CdCu₂S₄Si (Pmn2₁), at 7.5 GPa by HSE06 -> average volume per atom 17.9 Å³/atom; vs experimental value: CdCu2S4Si (Pmn21) at ambient pressure: volume 19.24 Å³/atom (diffraction)
Al₃Co₄Si (R3), +3.6% shear strain between [1-100] and [0001] by LDA -> density of states within about 0.2 eV of the Fermi energy 0.820 states/eV per atom
MnCrP2 (P63/mmc), on the lattice of MnWP2 by WC -> density of states within about 0.2 eV of the Fermi energy 0.686 states/eV per atom, spin polarisation in the vicinity of the Fermi level -12.24 %, maximum spin magnetic moment on a single atom 1.871 μB
LiRhSbSc (F4̄3m) by RPA@r2SCAN -> ΔHf -0.91 eV per atom
PbGe5Se8 (C2/m) by r2SCAN+rVV10 -> ΔHf -0.21 eV per atom
ilmenite-type magnesium metagermanate (R3̄), -1.5% uniaxial strain along [1-100] by DD-RSH-CAM -> calculated minimum direct energy gap 7.953 eV; vs experimental value: unstrained MgGeO3 (Pbca): optical gap 5.68 eV (polycrystal, 295 K, diffuse reflectance)
tantalum disulfide (Fmm2), started as Cmm2 by optB88-vdW -> density of states within about 0.4 eV of the Fermi energy 0.647 states/eV per atom, relative energy E_rel (reference: Fmm2 structure) 0.38 meV atom⁻¹
CoNi2Ga (P4/mmm), -2% biaxial strain in the (001) plane by SevenNet-l3i5 (machine-learned potential) -> lowest zone-center optical phonon frequency (negative if imaginary) 143.1 cm^-1
C₂Cl₄N₃P (Cmcm) by LDA -> hole effective mass (harmonic mean over directions) 2.192 mₑ
CdMg₄Pd₃ (R3̄m) by r²SCAN -> density of states within about 0.2 eV of the Fermi energy 0.344 states/eV per atom
C₄H₁₁NO₂S (Pmn2₁) by rVV10 -> hole effective mass (harmonic mean over directions) 1.431 mₑ
Al₆Ba₄O₁₂Te (I4̄3m) by MACE-MPA-0 (machine-learned potential) -> average volume per atom 19.9 Å³/atom
Co₂IrZr₃ (P3̄m1) by OFR2 (remark: not the ground state) -> calculated bandgap 0.00 eV
Ag₂As₄Mg₂Sr₃ (P3̄m1) by r2SCAN+rVV10 -> ΔHf -1.03 eV per atom
C₃Hf₄N₂Nb (R3̄m) by SevenNet-0 (machine-learned potential) -> C44 137.1 GPa, ν_VRH 0.306, polycrystalline P-wave velocity 6.011 km s⁻¹, polycrystalline transverse sound velocity 3.179 km s⁻¹, elastic-constant Debye temperature TD 462.3 K
orthorhombic antiperovskite Ca₃OSi (Pnma), at 3 GPa by SOGGA (remark: doubtful) -> average volume per atom 19.4 Å³/atom; vs experimental value: Ca3OSi (Pnma) at ambient pressure: volume 20.98 Å³/atom (diffraction)